When HoThSe2 (R-3m) is calculated with DFT (r2SCAN), the bulk elastic modulus is 94 GPa.
We ran r2SCAN+rVV10 on KLaGeS4 (P2_1) and found that its formation energy is -1.5 eV/atom.
We ran DFT (r2SCAN) on LiZnIn3P4 (P-4m2) and found that its magnetic moment per atom is 0.0 μB per atom.
We ran DFT (r2SCAN) on Eu2MgF6 (P-3) and found that its formation energy is -4.0 eV/atom.
When Li2Mn2(SO4)3 (Fmm2) (element: Li) is calculated with PBEsol+U+V (each end's U and V by linear response), the average voltage for full Li extraction (PBEsol+U+V) is 5.30 V.
As measured, CsAuBr3 (I4/mmm) has a band gap of 1.6 eV (optical measurement). We ran HSEsol on tetragonal CsAuBr3 perovskite and found that its calculated minimum vertical gap between the valence and conduction bands is 1.24 eV, its calculated density is 5.56 g cm⁻³ and its energy relative to competing phases is -34 meV/atom.
We ran r2SCAN+U on tetragonal La4Co3O10 and found that its calculated density is 7.13 g cm⁻³, its energy relative to competing phases is 23 meV/atom and its total DOS at the Fermi energy is 0.06 per eV per atom.
When Ba2MnSbO6 (R-3m) is calculated with PBE+U, the magnetic moment per atom is 0.0 μB per atom.
We ran DFT (r2SCAN) on Sr2Cu2O5 (Pmma) and found that its mean atomic volume is 13 Å³/atom.
We ran DFT (PBE) on Ni2AlSi (Pmc2_1) and found that its mean atomic volume is 13 Å³/atom.
When LiYCdTe3 (R3m) is calculated with r2SCAN+rVV10, the mean atomic volume is 31 Å³/atom.
We ran hybrid DFT (HSE06) on CsLuSe2 (P6_3/mmc) and found that its calculated band gap is 2.6 eV.
When MoB2O6 (Pmn2_1) is calculated with r2SCAN+U, the calculated density is 3.21 g cm⁻³ and the energy relative to competing phases is 42 meV/atom.
When KBaPb6 (Fm-3m) is calculated with r2SCAN+rVV10, the magnetic moment per atom is 0.0 μB per atom.
Measurements on Cs2ZrBr6 (Fm-3m) find a formation enthalpy of -1665 kJ/mol (298 K). We ran r2SCAN+rVV10 on vacancy-ordered double perovskite cesium zirconium bromide and found that its formation energy is -1.9 eV/atom.
We ran r2SCAN linear response, Monte Carlo on TlMnFeS3 (Ama2) and found that its linear-response Néel temperature T_N is 264 K.
When lutetium oxychloride (R-3m) (orbitals: Cl Lu O) is calculated with r2SCAN+D4, the O s contribution to the monolayer valence band maximum is 0.0 %, the O p contribution to the monolayer valence band maximum is 53 %, the Cl s-projected share of the lowest unoccupied states of the isolated monolayer is 0.0 %, the monolayer CBM Cl(p) fraction is 4 %, the Lu s-projected share of the lowest unoccupied states of the isolated monolayer is 0.0 % and the Lu d character at the conduction band minimum of the free-standing monolayer is 82 %.
When Li2AuF5 (C2/c) is calculated with DD-r2SCANH with spin-orbit coupling, the calculated band gap is 6.9 eV.
When Mg3VO4 (Cmmm) is calculated with hybrid DFT (HSE06), the mean atomic volume is 9 Å³/atom.
We ran r2SCAN+rVV10 on PTe3 (P321) (no spin) and found that its calculated minimum vertical gap between the valence and conduction bands is 1.58 eV.
We ran r2SCAN+U on CePt3Cr4O12 (Im-3) and found that its magnetic moment per atom is 0.5 μB per atom.
We ran optB86b-vdW on TlBiSe2 (R-3m) and found that its mean atomic volume is 30 Å³/atom.
We ran r2SCAN+rVV10 on Co2O2(SO4)·3H2O (I4_1) (no spin) and found that its mean atomic volume is 8 Å³/atom.
When CsCrF6 (R3m) is calculated with r2SCAN+U, the mean atomic volume is 23 Å³/atom.
As measured, NiMnF6 (R-3) has a Curie-Weiss temperature of 44 K (LiSbF6 type). When NiMnF6 (R-3) (transition: Curie) is calculated with r2SCAN fit to orders, the T_C^MFA (total-energy mapping) is 40 K, the Weiss constant from a fit to ordered spin states is 39 K, the magnon bandwidth from energy mapping is 19 meV and the spin-wave stiffness D from energy mapping is 11 meV Å².
When CsTlSn2Se6 (P1) is calculated with HSEsol, the mean atomic volume is 32 Å³/atom.
When Sr2CuTaO6 (I4/m) is calculated with hybrid DFT (HSE06), the calculated minimum vertical gap between the valence and conduction bands is 1.31 eV.
We ran PBEsol+U+V on LiAlVF6 (P-31c) (element: V) and found that its mean Hubbard parameter U from linear-response calculations is 6.40 eV, its average metal–ligand intersite Hubbard V from linear response is 1.61 eV and its d-projected weight at the valence-band maximum (VBM) within PBEsol+U+V is 85 %.
We ran r2SCAN with spin-orbit coupling, self-consistent on FeCo2Ir2 (P6_3/mmc) and found that its MCA constant K from self-consistent r2SCAN calculations is 3.28 MJ/m³ and its MAE per magnetic atom (r2SCAN, self-consistent) is 0.431 meV.
We ran a test of r2SCAN's magnetic order (no splitting calculated) on LaCrS3 (Pnma) and found that its mean altermagnetic spin-splitting energy calculated with the HSE06 hybrid functional is 0.000 eV.
We ran r2SCAN+U+rVV10 on Cs2CrSnCl6 (C2/c) (remark: the magnetic order is undecided) and found that its largest atomic magnetic moment is 3.42 μ_B, its μ_0M_s is 0.15 T and its energetic preference for ferromagnetism over the lowest-lying alternative ordering is 0.0 meV per magnetic atom.
In experiments on PbF4 (I4/mmm), the density is 6.7 g/cm³ (tetragonal, 298 K) and the cohesive energy is 3.02 eV per atom (heats of formation). We ran DFT (PBE) on lead tetrafluoride (I4/mmm) and found that its calculated density is 5.50 g cm⁻³, its energy relative to competing phases is -138 meV/atom and its cohesion energy is 3.35 eV/atom.